We ran PW91 on a neutral S vacancy (site 2 of 3) in a sheet of S1 Se1 Zr1 (24-site supercell) (remark: doubtful: the moment doesn't fit the electron count, so bands are partly filled on this k-mesh) and found that its calculated maximum gap around the Fermi energy is 1.091 eV and its calculated gap between the highest occupied and lowest unoccupied levels is 0.000 eV.
When neutral Mo on the W site in Mo1 Se2 Te2 W1 (P6̄m2) (24-site supercell) is calculated with hybrid DFT (HSE06) (remark: doubtful: the step to a band edge, which was taken from another method's bands, may not hold here), the calculated maximum gap around the Fermi energy is 1.163 eV and the calculated gap between the highest occupied and lowest unoccupied levels is 1.163 eV.
We ran HSEsol on Cd at the Al position (site 3 of 4) in kyanite (Al₂SiO₅) (1 out of 8) and found that its calculated maximum gap around the Fermi energy is 5.500 eV, its calculated gap between the highest occupied and lowest unoccupied levels is 0.631 eV, its total magnetic moment per cell is 1 Bohr magnetons and its largest local spin magnetic moment μ_spin is 0.287 Bohr magnetons. Experimentally, undoped Al2SiO5 (kyanite, P-1) has a band gap of 9.4 eV (300 K, normal-incidence specular reflectance).
We ran DFT (r2SCAN) on a neutral Ge vacancy (site 5 of 5) in Ge5 N8 Si1 (Cc) (28-site supercell) and found that its calculated maximum gap around the Fermi energy is 1.521 eV and its calculated gap between the highest occupied and lowest unoccupied levels is 0.526 eV.
We ran DFT-LDA on Ca at the Na position in O3-NaRhO₂ (R3̄m) (dopant: Ca, 25%) and found that its calculated maximum gap around the Fermi energy is 1.049 eV and its calculated gap between the highest occupied and lowest unoccupied levels is 0.000 eV. In experiments on undoped NaRhO2 (R-3m), the band gap is 1.8 eV (298 K, UV-vis diffuse reflectance).
When a neutral Ge vacancy (next to 1 S and 2 Se) in SnGe3SSe3 (Pm) (32-atom cell) is calculated with DFT-LDA, the calculated maximum gap around the Fermi energy is 0.737 eV and the calculated gap between the highest occupied and lowest unoccupied levels is 0.000 eV.
We ran DFT-LDA on O4 Si1 Sn1 (P2) and found that its calculated maximum gap around the Fermi energy is 2.510 eV and its calculated gap between the highest occupied and lowest unoccupied levels is 2.510 eV.
We ran DFT (PBE) on Mg4Se3Te (P3m1) and found that its calculated maximum gap around the Fermi energy is 1.667 eV and its calculated gap between the highest occupied and lowest unoccupied levels is 1.667 eV.
When the barium strontium titanium oxide Ba₂SrTi₃O₉ (P4mm) is calculated with DFT (r2SCAN), the calculated maximum gap around the Fermi energy is 2.218 eV and the calculated gap between the highest occupied and lowest unoccupied levels is 2.218 eV.
We ran DFT (PBE) on Al at the Si position in zinc silicon nitride (P3m1) (+1.2% biaxial strain in the (0001) plane (indexed on the ordered cell), 1 in 9) and found that its calculated maximum gap around the Fermi energy is 0.729 eV and its calculated gap between the highest occupied and lowest unoccupied levels is 0.000 eV.
We ran DFT (PBEsol) on a neutral P-on-Ga antisite (next to 3 As and 1 P) in Ga3PAs2 (Imm2) (30-atom cell) and found that its calculated maximum gap around the Fermi energy is 0.399 eV and its calculated gap between the highest occupied and lowest unoccupied levels is 0.196 eV.
We ran HSE06@PBE on a neutral P-on-As antisite (site 3 of 4) in Ga5AlP2As4 (Pm) (24-atom cell) and found that its calculated maximum gap around the Fermi energy is 1.845 eV and its calculated gap between the highest occupied and lowest unoccupied levels is 1.845 eV.